DFT results

RbGeSbBr6 [P312] | DD-PBE0 | computed electronic band gap 4.19 eV
Zr3TiPd2 [Amm2] | DFT (PBEsol) | speed of sound (longitudinal, polycrystalline) 5.081 km s⁻¹ | v<sub>t</sub> (polycrystal) 2.534 km s⁻¹ | Debye temperature from elastic constants 320.1 K
SnCaSeTe [Pmm2] | SevenNet-0 (machine-learned potential) | average volume per atom 31.2 Å³ per atom
ordered W<sub>0.5</sub>Mo<sub>0.5</sub>Si [P2<sub>1</sub>/m] | HSE06 hybrid DFT | computed electronic band gap 0.00 eV
HgAuAgSiSeTe<sub>3</sub> [P1] | PET-OMAD-S (machine-learned potential) | bulk modulus B 29 GPa
TiHf<sub>2</sub>S<sub>3</sub> [P-62c] | SCAN (remark: doubtful: it includes the strain energy of another functional's geometry) | formation energy referenced to the P-6m2 phases of TiS and HfS 9.215 meV atom⁻¹
GaPtZrLi [F-43m], +4.5% biaxial strain in the (001) plane | r2SCAN meta-GGA | calculated density 9.217 g cm⁻³ | average nearest-neighbor distance 2.774 angstrom | shortest Zr–X distance (X in the first shell) 2.774 angstrom | largest Zr–ligand distance in the first coordination shell 2.774 angstrom | strain along the (001) plane normal -4.554 %
Pd [Fm-3m], +1.6% uniaxial strain along [111] | r2SCAN meta-GGA | intrinsic resistivity at 300 K 9.5 μΩ·cm; vs experiment: unstrained Pd (Fm-3m): resistivity = 10.54 μΩ cm (polycrystal, 293 K, handbook value)